HSE06 predicts that orthorhombic Be$_{3}$Si$_{2}$B$_{2}$O$_{10}$ [Pbcn, orthorhombic] has a calculated bandgap energy of 8.13 eV. HSE06 predicts that rhombohedral NaRhTe$_{2}$ [R-3m, rhombohedral] has a calculated minimum vertical gap between the valence and conduction bands of 1.34 eV. r²SCAN+rVV10, for the best-conducting or the mean polarisation predicts that monoclinic Nb$_{2}$Te$_{3}$ [C2/m, monoclinic] has a first plasmon energy E$_{p}$ (best-conducting or mean polarisation) of 19.85 eV. r²SCAN gives monoclinic NbRh$_{2}$B$_{2}$ [Cc, monoclinic] a heat of formation of -0.61 eV atom⁻¹. HSE06 predicts that trigonal RbTa(AsO$_{4}$)$_{2}$ [P-3m1, trigonal] has a volume per atom of 18.4 Å³ per atom. r²SCAN+rVV10 predicts that tetragonal ThCo$_{2}$Si$_{2}$ [I4/mmm, tetragonal] has a magnetic moment per atom of 0.29 μB per atom. r²SCAN predicts that nitratine (nitrate of soda) has a magnetic moment per atom of 0.00 μB per atom. r²SCAN predicts that hexagonal BaThN$_{2}$ [P6$_{3}$/mmc, hexagonal] has a D$_{calc}$ of 8.40 g/cm^3, a formation energy ΔE$_{cp}$ relative to the most competing phases of -100 meV per atom and an energy of cohesion of 5.81 eV atom⁻¹. a learned potential, at 300 K with vibrations, on a structure that the potential relaxed and DFT didn't gives Pd₂TbSiP [#107] a V(300 K) from an ML potential including phonons of 16.57 Å³ per atom. vdW-DF-cx gives rhombohedral SrAg$_{4}$Sb$_{2}$ [R-3m, rhombohedral] a volume per atom of 22.6 Å³ per atom. Experimentally, it has a volume of 23.19 Å³/atom (295 K, diffraction). r²SCAN gives trigonal In$_{2}$Ga$_{4}$O$_{9}$ [P-3c1, trigonal] an effective mass of electrons of 0.23 m_e. r²SCAN gives orthorhombic NbNiGe [Pnma, orthorhombic] a magnetic moment per atom of 0.00 μB per atom. HSE06 gives tetragonal RbInSe$_{2}$ (rubidium indium selenide) [I-42d, tetragonal] a calculated bandgap energy of 2.17 eV. a learned potential gives Li2Au3Sn [P-3m1] (pair: Li Sn) a lowest two-atom swap energy from a machine-learned potential (MLIP-relaxed cells, no DFT relaxation) of 0.36 eV and a lowest alternative site-ordering energy with the crystal as zero, by MLIP on cells optimised with the MLIP and not DFT (smallest cells, or any cell when clearly below zero) of -9 meV per atom. HSE06 predicts that In2GaS3 [Cm] has a calculated bandgap energy of 2.32 eV. HSE06 predicts that trigonal HoCuSnCl$_{6}$ [P3, trigonal] (remark: 4f levels left out) has a calculated bandgap energy of 3.95 eV. GGA-PBE gives monoclinic Zr$_{3}$NbCuAl [C2, monoclinic] a D$_{calc}$ of 6.61 g/cm^3, a formation energy ΔE$_{cp}$ relative to the most competing phases of 82 meV per atom, an energy of cohesion of 5.59 eV atom⁻¹ and a total density of states (TDOS) at E$_{F}$ of 0.92 per eV per atom. r²SCAN+rVV10 predicts that monoclinic BiCuHgS$_{3}$ [Pc, monoclinic] has an effective mass of electrons of 0.19 m_e. r²SCAN+rVV10 gives KAg4As2 [R-3m] a D$_{calc}$ of 6.76 g/cm^3, a formation energy ΔE$_{cp}$ relative to the most competing phases of 69 meV per atom, an energy of cohesion of 2.94 eV atom⁻¹ and a total density of states (TDOS) at E$_{F}$ of 0.26 per eV per atom. r²SCAN+rVV10 gives Lu2SnO2 [I4/mmm] a volume per atom of 18.7 Å³ per atom. r²SCAN+rVV10 gives rhombohedral Sn$_{3}$Ir$_{2}$Te$_{3}$ [R-3, rhombohedral] (nonmagnetic calculation) a D$_{calc}$ of 9.03 g/cm^3 and an energy of cohesion of 4.55 eV atom⁻¹. Boltzmann transport at a constant relaxation time (r²SCAN's bands fitted to HSE06's, with spin-orbit coupling) predicts that rhombohedral PbTe (lead(II) telluride) [R-3m, rhombohedral] (temperature: 600, bands: hse06) has an undoped Seebeck coefficient at 600 K of -51 uV/K. HSE06 with spin-orbit coupling gives rhombohedral BaPbLuTaO$_{6}$ [R3, rhombohedral] a single-axis share of the spin texture at the conduction band minimum in HSE06 of 56 %, a CB-edge spin splitting Δ$_{c}$ from HSE06 of 12 meV, a HSE06 band gap including spin-orbit coupling of 4.59 eV, a VBM spin splitting (HSE06) of 11 meV, a HSE06 Rashba coefficient α$_{R}$ at the CBM of 0.23 eV Å and an overall proportion of CBM spin polarization along one axis from HSE06 of 43 %. r²SCAN+rVV10 gives tetragonal BaMg$_{2}$Ge$_{2}$ [I4/mmm, tetragonal] a magnetic moment per atom of 0.00 μB per atom.